DFT results

HSEsol gives Ba7MgAs16S32 (space group P1) a magnetization M of 0.0 Bohr magnetons per atom.
r²SCAN gives C15 HfFe2 (space group Fd-3m) an average vacancy-set energy of 3.18 eV.
r²SCAN gives NaBa16Ag7Sc8O32 (space group I4/mmm) a volumetric mass density of 5.56 g/cm3, a decomposition energy (negative if stable) of 17 meV/atom and a cohesive energy Ec of 5.48 eV per atom.
r2SCAN+rVV10 predicts that the (110) surface of In2SbP (space group I-42d) has an E_vac − E_VBM of 5.1 eV.
r2SCAN+rVV10 predicts that Sn2O(CN2) (space group Pccn) has a K0 of 31 GPa.
r²SCAN gives As4Se4 (space group P21/c) an atomic volume of 29 Å3/atom. Experimentally, it has a volume of 26.63 Å³/atom (diffraction).
r²SCAN gives FeIn17Mo3O36 (space group P1) an atomic volume of 12 Å3/atom.
r2SCAN+U, with Pr³⁺ and U = 5 eV predicts that NaPrF4 (space group P1) (U: 5, valence: 3) has a position of the highest occupied 4f level (r2SCAN+U) of 0.7 eV and an energy position of the first unoccupied 4f state from r²SCAN+U of 6.6 eV.
r2SCAN+rVV10 predicts that K2S2 (space group P-62m) has a hole polaron level depth (ε_pol − E_VBM) of 0.89 eV and a self-trapped hole (STH) binding energy of 0.297 eV.
r2SCAN+rVV10 gives Y2CuSb4(101) surface (space group P-4m2) a surface energy per unit area of 1.0 J m-2.
a thermal average over PBEsol's bands (fitted to HSE06's, with spin-orbit coupling) predicts that Mg3ZnSe4 (space group P-43m) (carriers: holes) has a valence-band conductivity effective mass based on HSE06 bands of 1.172 m0.
r²SCAN predicts that Nb6Co7 μ phase has a modulus of rigidity of 80 GPa and a Young's modulus E of 213 GPa.
r²SCAN predicts that Nd2Ni2Al (space group Immm) has an E_f of -0.4 eV per atom.
r²SCAN predicts that K2HfO3(11-20) surface (space group P63/mcm) (remark: perhaps lowered by a distortion) has a surface energy per unit area of 0.6 J m-2.
a hydrogen-like model (on r2SCAN's band mass) predicts that a C-on-P substitution in ZnGaPS (space group R3m) (remark: a hydrogen-like estimate) has an acceptor CTL w.r.t. VBM of 0.06 eV and a deepest defect energy level (above the VBM or below the CBM, whichever is closer) of 0.06 eV.
r²SCAN gives Ba2RuO3 (space group Immm) an E_f of -2.2 eV per atom.